First-principles data

hexagonal CaIrB [P-6m2]
functional: r2SCAN+rVV10
density of states N(E) averaged over approximately E_F ± 0.2 eV: 0.333 states/eV per atom
average electron speed at the Fermi level: 5.768 10⁵ m/s

monoclinic Si2GeC [Cm]
functional: r2SCAN meta-GGA
density of states N(E) averaged over approximately E_F ± 0.2 eV: 0.272 states/eV per atom
average electron speed at the Fermi level: 9.076 10⁵ m/s
Drude plasma energy ħω_p averaged over directions: 7.104 eV

tetragonal InBSb2 [P-4m2]
functional: r2SCAN meta-GGA
density of states N(E) averaged over approximately E_F ± 0.2 eV: 0.078 states/eV per atom

trigonal ZrV2S3Se3 [P3m1]
functional: rVV10
density of states N(E) averaged over approximately E_F ± 0.2 eV: 0.433 states/eV per atom
spin polarisation near the Fermi level: 71.65 %
largest local magnetic moment (spin contribution): 1.144 μB

tetragonal Mg2Zr2Al [I4/mmm]
functional: HSE12
density of states N(E) averaged over approximately E_F ± 0.2 eV: 0.501 states/eV per atom

Ca3AgIn2 [P4/mmm]
functional: HSEsol
remark: doubtful
density of states N(E) averaged over approximately E_F ± 0.2 eV: 0.401 states/eV per atom

trigonal LaYZn2In2 [P-3m1]
functional: WC
density of states N(E) averaged over approximately E_F ± 0.2 eV: 0.618 states/eV per atom

tetragonal LiBa2NS [P4/mmm]
functional: WC
density of states N(E) averaged over approximately E_F ± 0.2 eV: 0.178 states/eV per atom

tetragonal TaVFe4Ga2 [I4/mmm]
functional: DFT-LDA
density of states N(E) averaged over approximately E_F ± 0.2 eV: 0.291 states/eV per atom

orthorhombic CuMg3Zn2 [Amm2]
functional: r2SCAN+D4
density of states N(E) averaged over approximately E_F ± 0.2 eV: 0.290 states/eV per atom

hexagonal SrPt3Al2 [P6/mmm]
functional: rev-vdW-DF2
density of states N(E) averaged over approximately E_F ± 0.2 eV: 0.272 states/eV per atom

hexagonal Rh2Cu3Al3 [P-62m]
functional: DFT (PBEsol)
density of states N(E) averaged over approximately E_F ± 0.2 eV: 0.294 states/eV per atom
VRH shear modulus G: 56.82 GPa
modulus of elasticity (Hill average): 152.2 GPa
elastic stiffness c11: 225.9 GPa
elastic stiffness c12: 148.8 GPa
elastic stiffness c13: 99.70 GPa

WV2S2Se4 [Cm]
functional: PBEsol+SOC
density of states N(E) averaged over approximately E_F ± 0.2 eV: 0.482 states/eV per atom
largest local magnetic moment (spin contribution): 0.641 μB
largest magnitude of the atomic orbital moment μ_L: 0.005 μB

purple plague (AuAl2), -1.2% equibiaxial strain in (001)
functional: DFT (PBEsol)
density of states N(E) averaged over approximately E_F ± 0.2 eV: 0.303 states/eV per atom
average electron speed at the Fermi level: 10.76 10⁵ m/s
E_strained − E_unstrained: 1.828 meV atom⁻¹
average in-plane stress (σ_xx + σ_yy)/2 (tensile > 0): -1.389 GPa

GeSi8C [R3m]
functional: HSE06 hybrid DFT
density of states N(E) averaged over approximately E_F ± 0.2 eV: 0.020 states/eV per atom

tetragonal Ti2Si2TeSe [P4mm], cell parameters taken from Zr2Si2TeSe
functional: sX-LDA
remark: doubtful: a control may not isolate what it is meant to, or may not be quite as described
density of states N(E) averaged over approximately E_F ± 0.2 eV: 0.197 states/eV per atom

tetragonal NbNi4 [I4/m]
functional: DFT-LDA
density of states N(E) averaged over approximately E_F ± 0.2 eV: 1.163 states/eV per atom

tetragonal Nb3TiMo4 [P4/mmm]
functional: r2SCAN+rVV10
density of states N(E) averaged over approximately E_F ± 0.2 eV: 0.899 states/eV per atom

triclinic Ba3SrN4Cl2 [P1]
functional: rev-vdW-DF2
density of states N(E) averaged over approximately E_F ± 0.2 eV: 0.477 states/eV per atom

alpha-titanium [P6_3/mmc], +2% strain applied along the [0001] axis
functional: DFT (PBEsol)
density of states N(E) averaged over approximately E_F ± 0.2 eV: 1.144 states/eV per atom
average electron speed at the Fermi level: 2.665 10⁵ m/s
Drude plasma energy ħω_p averaged over directions: 3.803 eV
ħω_p,ab: 3.697 eV
ħω_p,c: 4.006 eV
product of resistivity and electron mean free path, averaged over directions: 11.76 10⁻¹⁶ Ω m²
experimental value: unstrained Ti (P63/mmc): plasma energy = 2.52 eV (Drude fit by eye to infrared optical constants)

hexagonal ZrNi2Cu3 [P6/mmm], cell parameters taken from ZrNi2Zn3
functional: r2SCAN meta-GGA
density of states N(E) averaged over approximately E_F ± 0.2 eV: 0.578 states/eV per atom
largest local magnetic moment (spin contribution): 0.000 μB
Drude plasma energy ħω_p averaged over directions: 4.076 eV
ħω_p,ab: 3.323 eV
ħω_p,c: 5.269 eV
product of resistivity and electron mean free path, averaged over directions: 13.99 10⁻¹⁶ Ω m²

tetragonal TaAgCo2 [P4/mmm]
functional: DFT-LDA
remark: doubtful: the average over energy may be far from the value at the Fermi level itself, and can even change the other way
density of states N(E) averaged over approximately E_F ± 0.2 eV: 0.472 states/eV per atom

3R-NbS2 [R3m], +4.5% shear strain between [11-20] and [0001]
functional: r2SCAN+D3(BJ)
density of states N(E) averaged over approximately E_F ± 0.2 eV: 0.922 states/eV per atom
average electron speed at the Fermi level: 2.200 10⁵ m/s
E_strained − E_unstrained: 1.309 meV atom⁻¹
shear stress: 0.479 GPa

orthorhombic Sc3As2Se [Immm]
functional: AM05
density of states N(E) averaged over approximately E_F ± 0.2 eV: 0.308 states/eV per atom